Computed values

[r2SCAN+rVV10] hexagonal Lu6 Mo1 Sb2 (P-62m, no. 189): cell volume per atom = 25 Å³/atom [experiment: volume 25.83 Å³/atom (diffraction)]
[r2SCAN+rVV10] tetragonal B1 Cl1 H4 K2 (P-4m2, no. 115): ΔE_f = -0.9 eV per atom
[r2SCAN] orthorhombic K2 Ni1 P2 (Cmcm, no. 63) (remark: without LO-TO splitting): top zone-centre optical mode = 503 cm-1
[r2SCAN] rhombohedral Ba3 Na1 O6 Sb1 (R-3c, no. 167): net spin moment = 0.0 μB/atom
[r2SCAN] NaZr2CO2 (P-3m1): cell volume per atom = 13 Å³/atom
[r2SCAN] monoclinic Br1 Ge2 I7 Li4 (Pm, no. 6): volumetric mass density = 4.32 g/cm^3, energy above the convex hull of competing phases = 50 meV/atom, cohesive energy of the solid = 2.66 eV per atom
[r2SCAN] MoNiP8 (P-31c): volumetric mass density = 4.53 g/cm^3, energy above the convex hull of competing phases = 17 meV/atom, cohesive energy of the solid = 4.05 eV per atom, density of states at the Fermi level = 0.14 per eV per atom
[HSE06] trigonal Ac1 H1 Li1 Sb1 (P3m1, no. 156): net spin moment = 0.0 μB/atom
[r2SCAN] AcPdSn (Imm2): cell volume per atom = 27 Å³/atom
[PBEsol] hexagonal Pb1 Yb2 (P6_3/mmc, no. 194): mean linear thermal expansion coefficient at 300 K (full QHA, PBEsol) = 22.9 10⁻⁶/K, PBEsol thermal expansion mode cancellation ratio −α_neg/α_pos at 300 K = 0.0 %, PBEsol adiabatic pressure derivative of temperature (∂T/∂p)_S at 300 K = 11.8 K/GPa
[r2SCAN, for the best-conducting or the mean polarisation] tetragonal Ba1 Pb1 Sn2 (P4/mmm, no. 123): lowest plasmon energy (best-conducting or mean polarization) = 12.03 eV
[PBEsol] tetragonal Ni1 Si2 Sr1 Zn1 (I-4m2, no. 119): volumetric mass density = 5.26 g/cm^3, density of states at the Fermi level = 0.39 per eV per atom
[r2SCAN+rVV10] trigonal Br2 Cd2 O1 (P3m1, no. 156): theoretical Kane energy E_P of the lowest direct interband transition = 0.24 eV, theoretical absorption onset relative to the band gap = 0.95 eV
[r2SCAN] SnF2 (P4/nmm): theoretical Kane energy E_P of the lowest direct interband transition = 8.11 eV
[r2SCAN+rVV10] monoclinic Ag2 Ga1 I1 Se2 (Cc, no. 9): net spin moment = 0.0 μB/atom
[r2SCAN+rVV10] tetragonal Cd1 Li4 P2 (P-4m2, no. 115): cell volume per atom = 15 Å³/atom
[r2SCAN+rVV10] rhombohedral Ba2 Bi1 I1 (R-3m, no. 166): cell volume per atom = 46 Å³/atom
[r2SCAN, of the electrons alone, at long wavelengths] monoclinic Na2HfF6 (sodium hexafluorohafnate(IV)) (P2_1/c, no. 14): refractive index = 1.428, linear birefringence = 0.015
[PBE, for the best-conducting or the mean polarisation] PtZnSn (F-43m), wavelength: 633, thickness: 10: lowest plasmon energy (best-conducting or mean polarization) = 13.89 eV
[r2SCAN+rVV10] orthorhombic Hg1 S2 Ta1 (Pmc2_1, no. 26): net spin moment = 0.0 μB/atom
[an optimally tuned hybrid with spin-orbit coupling] rhombohedral Zn3TeO6 (trizinc tellurate) (R3, no. 146): theoretical bandgap energy = 4.0 eV
[r2SCAN] cubic Be2 Mn1 Rh1 (Fm-3m, no. 225): net spin moment = 0.8 μB/atom
[HSE06] cubic Cs2 I6 Sc1 Tl1 (Fm-3m, no. 225): theoretical smallest direct gap = 3.44 eV
[r2SCAN+rVV10] KCu3Te3 (Pm-3n): net spin moment = 0.0 μB/atom